PBE0@PBE predicts that rhombohedral RbLuAsI (space group #160) (2 GPa) has a calculated band gap of 3.22 eV.
PBE0@PBE predicts that trigonal Mo₄SeTe₇ (space group #156) has a calculated band gap of 1.52 eV.
Experimentally, Pt0.5Ni0.5 (alloy, disordered fcc, Fm-3m) has a band gap of 0 eV (a metal, no gap). DFT-PBEsol predicts that monoclinic NiPt (space group #3) has a calculated band gap of 0.00 eV.
DFT-HSE06 gives hexagonal LaPbPI₂ (space group #187) a calculated band gap of 0.51 eV.
r2SCAN+SOC predicts that orthorhombic GaB₂N₃ (space group #42) has a calculated band gap of 3.40 eV.
HSE06@PBE gives tetragonal Ge₂CO₂ (space group #119) ((001) biaxial strain, ε_∥ = -3%, ε_⊥ = 0) a calculated band gap of 2.94 eV.
r2SCANh gives monoclinic Cu₂Sc₂S₃Se (space group #5) (1.5 GPa) a calculated band gap of 1.96 eV.
DFT-PBE gives tetragonal sodium lanthanum titanate (space group #121) (under biaxial strain of -1.2% in the (100) plane) a calculated band gap of 2.09 eV.
HSE06@PBE gives a two-dimensional (2D) nanosheet of HZO (uniaxial ΔL/L_0 = +2% along the in-plane direction orthogonal to a shortest lattice vector) a calculated band gap of 6.43 eV.
SCAN gives Heusler MnRu₂Si (remark: not the ground state) a calculated band gap of 0.00 eV.
In experiments on LiBr (rock salt, Fm-3m), the band gap is 7.6 eV (mostly low-temperature values). PBE0 gives hexagonal lithium bromide (space group #194) a calculated band gap of 6.74 eV.
HSE06@PBE predicts that tetragonal LaLuAl₂O₆ (space group #121) has a calculated band gap of 5.64 eV.
In experiments on unstrained SiC (3C, F-43m), the band gap is 2.2 eV (298 K). PW91 gives 3C-silicon carbide (+2% uniaxial strain parallel to [110]) a calculated band gap of 1.23 eV.
When NaTaO3 (perovskite, Pnma) is measured, the band gap is 3.96 eV. HSE03 predicts that rhombohedral sodium tantalate (space group #161) has a calculated band gap of 3.88 eV.
DFT-r2SCAN predicts that tetragonal Y₂InN₃ (space group #139) has a calculated band gap of 1.23 eV.
DFT-PBEsol predicts that Al4Zr2C5 (space group R-3m) (+0.75% biaxial strain in the (0001) plane) has a calculated band gap of 0.00 eV.
r2SCAN+D3(BJ) predicts that orthorhombic AlB₃N₄ (space group #44) has a calculated band gap of 3.53 eV.
DFT-PBEsol gives Zr4TaC5 (space group I4/mmm) (-0.8% uniaxial strain along [100]) a calculated band gap of 0.00 eV.
In experiments on WMoS2Se2 (alloy, P63/mmc), the optical gap is 1.74 eV (nanostructure, UV-Vis absorbance). HSE06@PBE gives hexagonal WMoS₂Se₂ (space group #187) a calculated band gap of 1.10 eV.
GW (G₀W₀@PBE) gives monoclinic SnSi₅C₆ (space group #8) (under biaxial strain of -3% in the (001) plane) a calculated band gap of 2.00 eV.
DFT-PBEsol predicts that orthorhombic YPb₂ (space group #64) has a calculated band gap of 0.00 eV.
rev-vdW-DF2 predicts that a sheet of SnGeS2 has a calculated band gap of 1.01 eV.
GW (G₀W₀@PBE) predicts that trigonal Mo₂S₂SeTe (space group #156) (uniaxial [0001] strain of +2%, laterally clamped) (remark: doubtful) has a calculated band gap of 0.87 eV.
DFT-PBE gives PbY2ZrO6 (space group I-42m) (on the lattice of PbSc2ZrO6) a calculated band gap of 2.34 eV.